DFT results

Task: estimate the PET-MAD-S 1.6+D3(BJ) (machine-learned potential) result for CH5NO2 [Pc].
Answer: volume 8.5 Å³/atom

Measurements on Cu2Sb (P4/nmm) find a volume of 16.28 Å³/atom (diffraction).
Task: estimate the BEEF-vdW result for dicopper antimonide [Fm-3m].
Answer: volume 19.3 Å³/atom

Task: estimate the PET-OMAD-S (machine-learned potential) result for NaLi3Be2S4 [Cm] (under 8 GPa pressure).
Answer: volume 13.5 Å³/atom

In the lab, unstrained WSe2 (P63/mmc) shows a volume of 20.15 Å³/atom (diffraction).
Task: estimate the PET-OMAD-S+D3(BJ) (machine-learned potential) result for 2H-tungsten diselenide (uniaxial [11-20] strain of +1.5%).
Answer: volume 19.0 Å³/atom

Task: estimate the DFT-HSE06 result for BaPdZn2Ga [Imm2] (at 2 GPa).
Answer: volume 21.4 Å³/atom

Task: estimate the DFT-r2SCAN result for Li6PO5F [F-43m].
Answer: volume 10.2 Å³/atom

Task: estimate the DFT-r2SCAN result for YPdGe2 [R-3m].
Answer: volume 19.2 Å³/atom

Task: estimate the DFT-PBEsol result for Pd9CdIn2 [P-3m1].
Answer: volume 15.6 Å³/atom

Task: estimate the rVV10 result for Bi2SeTe2 [C2/m].
Answer: volume 34.1 Å³/atom

Q: What does r2SCANh give for MgHg2Zn3O6 [P3m1]?
A: The volume is 13.3 Å³/atom.

Q: What does DFT-HSE06 give for Y2N [R-3m]?
A: The volume is 20.8 Å³/atom.

Q: What does DFT-r2SCAN give for Rb2AsOF5 [I4mm] (+0.5% biaxial strain in the (110) plane)?
A: The volume is 17.5 Å³/atom.